Compound & Space group & System & Method & Result & experiment \\
\hline
Sc$_{3}$CNF$_{2}$ & P2$_{1}$/m, no. 11 & - & r2SCAN+rVV10, from the elastic constants & longitudinal elastic wave velocity of the polycrystalline aggregate 6.20 km s⁻¹; polycrystalline transverse sound velocity 3.65 km s⁻¹; Θ$_{D}$ (elastic) 442 K & - \\
Sr$_{2}$C$_{6}$(CO$_{3}$)F$_{2}$ & Amm2, no. 38 & - & HSE & computed VBM–CBM gap 0.30 eV & - \\
Cs2ThBr6 & P-3m1 & - & r2SCAN+rVV10 & total magnetic moment per atom 0.00 μB/atom & - \\
WCl$_{3}$ & R$\bar{3}$c, no. 167 & - & r2SCAN+U+rVV10 & ρ$_{calc}$ 5.41 g/cm³ & - \\
monoclinic BaCO$_{3}$ & - & - & r²SCAN & atomic volume 15.7 Å^3/atom & BaCO3 (Pnma): volume 15.22 Å³/atom (diffraction) \\
Al$_{2}$Si$_{4}$O$_{11}$ & C2/m, no. 12 & - & GGA-PBE & total magnetic moment per atom 0.00 μB/atom & - \\
Ca$_{2}$CrWO$_{6}$ & C2/m, no. 12 & - & r²SCAN & total magnetic moment per atom 0.20 μB/atom & - \\
CoAuO$_{2}$ & R$\bar{3}$m, no. 166 & - & r2SCAN+rVV10 & ρ$_{calc}$ 11.03 g/cm³; decomposition energy ΔE$_{d}$ (compound minus competing phases) -67 meV per atom; cohesive energy (E$_{coh}$) 4.59 eV per atom & - \\
TiPdAs & P$\bar{6}$2m, no. 189 & - & r²SCAN & bulk elastic modulus 151 GPa & - \\
cubic perovskite AgNiF3 & Pm-3m & - & HSE & computed VBM–CBM gap 3.60 eV & - \\
KV$_{2}$F$_{6}$ & P4/mmm, no. 123 & - & r2SCAN+U & E$_{f}$ -3.14 eV per atom & - \\
KPt$_{3}$Br$_{7}$ & R3, no. 146 & - & HSE & computed VBM–CBM gap 2.59 eV & - \\
TaON & C2/m & - & GGA-PBE & atomic volume 13.7 Å^3/atom & volume 13.51 Å³/atom (diffraction) \\
CsTe$_{2}$O$_{6}$ & R$\bar{3}$m, no. 166 & - & HSE & computed E$_{g}$ (direct) 1.54 eV & band gap 1.36 eV (powder, diffuse reflectance) \\
AgAu$_{3}$Sn & P2$_{1}$3, no. 198 & - & r²SCAN & total magnetic moment per atom 0.00 μB/atom & - \\
C1b MnNiSb & - & - & r2SCAN+rVV10 & E$_{f}$ -0.38 eV per atom & - \\
Li$_{2}$Al$_{2}$SeSCl$_{4}$ & P2/c, no. 13 & - & r2SCAN+rVV10 & E$_{f}$ -1.71 eV per atom & - \\
GaAlV$_{2}$O$_{8}$ & C2, no. 5 & - & r²SCAN & E$_{f}$ -2.56 eV per atom & - \\
Zr$_{3}$N$_{2}$Se$_{2}$Br$_{2}$ & R$\bar{3}$m, no. 166 & - & HSE & computed E$_{g}$ (direct) 1.80 eV & - \\
Tl$_{2}$Cu$_{2}$SnS$_{4}$ & Ibam, no. 72 & compare: mixture & GGA-PBEsol & electronic band gap from the PBE functional revised for solids (PBEsol) 0.00 eV & band gap 1.4 eV (powder) \\
FeOCl·2H$_{2}$O & P2/c, no. 13 & - & r2SCAN+rVV10 & total magnetic moment per atom 0.00 μB/atom & - \\
monoclinic Tm$_{2}$O$_{3}$ & - & - & r²SCAN & atomic volume 12.9 Å^3/atom & Tm2O3 (Ia-3): volume 14.43 Å³/atom (diffraction) \\
half-Heusler LiMnAs & - & - & r²SCAN & ρ$_{calc}$ 4.20 g/cm³; decomposition energy ΔE$_{d}$ (compound minus competing phases) -77 meV per atom; cohesive energy (E$_{coh}$) 3.22 eV per atom & LiMnAs (LiMnP type, P4/nmm): density 4.02 g/cm³ (measured density) \\
K$_{2}$MgNi$_{3}$O$_{8}$ & C2/m, no. 12 & - & r2SCAN+rVV10 & bulk elastic modulus 94 GPa & - \\
Mn$_{2}$Sc$_{7}$S$_{10}$ & C2/m, no. 12 & - & r²SCAN & ρ$_{calc}$ 3.53 g/cm³; decomposition energy ΔE$_{d}$ (compound minus competing phases) 46 meV per atom; cohesive energy (E$_{coh}$) 5.31 eV per atom; total density of states (TDOS) at E$_{F}$ 0.39 per eV per atom & - \\
K$_{2}$Mg(CO$_{3}$)(HCO$_{3}$)$_{2}$·H$_{2}$O & P1, no. 1 & - & PBE0 & atomic volume 12.6 Å^3/atom & - \\
Co$_{2}$Mn$_{2}$OS$_{3}$ & C2, no. 5 & - & r²SCAN & ρ$_{calc}$ 4.11 g/cm³; cohesive energy (E$_{coh}$) 4.42 eV per atom & - \\
YInBr4 & I41/a & - & optB86b-vdW & total magnetic moment per atom 0.00 μB/atom & - \\
Ba$_{5}$Co$_{5}$O$_{14}$ & P$\bar{3}$m1, no. 164 & - & r2SCAN+U & ρ$_{calc}$ 6.06 g/cm³; decomposition energy ΔE$_{d}$ (compound minus competing phases) 1 meV per atom & - \\
Cu2SiTe3 & Cc & - & r2SCAN+rVV10 & atomic volume 25.6 Å^3/atom & - \\
SrCd$_{2}$I$_{6}$ & P$\bar{3}$m1, no. 164 & - & HSE & computed E$_{g}$ (direct) 3.40 eV & - \\
Na$_{2}$RuP & P4/nmm, no. 129 & - & r²SCAN & atomic volume 22.2 Å^3/atom & - \\